Calculated properties

AlFeRuTa (110) surface (F-43m, no. 216), 4.2 Å thin film
functional: PBEsol+SOC
largest spin moment on one atom: 1.253 μB
largest orbital moment on one atom, in size: 0.071 μB

MnCa3N3 (Cmcm, no. 63)
functional: r2SCAN+rVV10
largest spin moment on one atom: 1.656 μB

MnSc2Mg2S6 (110) surface (C2/m, no. 12), 15.7 Å thin film
functional: HSE06
largest spin moment on one atom: 4.534 μB

Co2Se3, (0001) surface slab, roughly 10 Å in thickness, outermost Co sites occupied by Cr
functional: r²SCAN
remark: doubtful: a label or description may not fit the structure that was computed
largest spin moment on one atom: 2.947 μB

MnK2GeF6 (R-3, no. 148), Al-for-Ge substitution (Al(Ge)), 1 of 4 replaced
functional: r2SCAN+rVV10
largest spin moment on one atom: 4.396 μB

RuCs2Cl6 (110) surface (Fm-3m, no. 225), 10.7 Å thin film
functional: GGA-PBEsol
largest spin moment on one atom: 1.344 μB

LaMnSbO6 (P312), (11-20) surface, 7.7 Å film
functional: r²SCAN
largest spin moment on one atom: 2.625 μB

Mn2AlO6, (10-10) film, about 8 Å thick (on the ordered crystal's own axes), with Cr for the outermost Mn
functional: HSE06
remark: doubtful
largest spin moment on one atom: 2.688 μB

TiMn2S6 (C2/m), sheet, 2 layers
functional: r²SCAN
largest spin moment on one atom: 3.065 μB

TiCaF6 (R-3, no. 148), In-for-Ti substitution (In(Ti)), 1 of 4 replaced
functional: mBEEF
largest spin moment on one atom: 0.122 μB

Mo2FeRbO8 (P-3, no. 147)
functional: PBEsol+SOC
remark: not the ground state
largest spin moment on one atom: 3.969 μB
largest orbital moment on one atom, in size: 0.014 μB
experiment: ordered moment = 3.9 μB (for Fe, 2 K, neutron diffraction)

eta-Cu2Ti4O
functional: HSE06
largest spin moment on one atom: 0.455 μB

FeCuI4 (C2, no. 5), Ru-for-Fe substitution (Ru(Fe)), 1 of 6 replaced
functional: r2SCAN+rVV10
largest spin moment on one atom: 3.714 μB

1T-PtS2, vanadium-for-Pt substitution, with 16.7% vanadium
functional: r2SCAN+D3(BJ)
largest spin moment on one atom: 1.489 μB

AlFeSr2O6 (P4/mmm, no. 123), Zn-for-Al substitution (Zn(Al)), 1 of 4 replaced
functional: r²SCAN
largest spin moment on one atom: 2.873 μB

Nb2Ca2O7 (C2/m, no. 12), Bi-for-Ca substitution (Bi(Ca)), 1 of 6 replaced
functional: GGA-PBEsol
remark: doubtful: the result may have an error that comes from the set-up or the analysis
largest spin moment on one atom: 0.127 μB

RuCaO3 (11-20) surface (R-3c, no. 167), 8.2 Å thin film
functional: r²SCAN
largest spin moment on one atom: 1.201 μB

HCoOCl (P63mc, no. 186)
functional: GGA-PBEsol
largest spin moment on one atom: 2.524 μB

CuSiO3 (Pmma, no. 51)
functional: r2SCAN+D3(BJ)
remark: not the ground state
largest spin moment on one atom: 0.722 μB

HoH3O3 (0001) surface (P63/m, no. 176), 3.5 Å thin film
functional: PBEsol+SOC
largest spin moment on one atom: 3.744 μB
largest orbital moment on one atom, in size: 4.086 μB

InMoF6 (R-3, no. 148)
functional: r²SCAN
largest spin moment on one atom: 2.002 μB

Ti2CrTe4, (110) surface slab, about 7 Å thick, orientation given in the ordered crystal's axes, with sulfur in place of the outermost tellurium
functional: HSE06
remark: doubtful
largest spin moment on one atom: 3.700 μB

Cu3Gd3Sb4 (I-43d, no. 220), neutral vacant Gd site (Va(Gd)), 40 atoms per supercell
functional: HSE06
largest spin moment on one atom: 6.877 μB

AgCu2MnSe4 (I-42m)
functional: HSE12
largest spin moment on one atom: 3.903 μB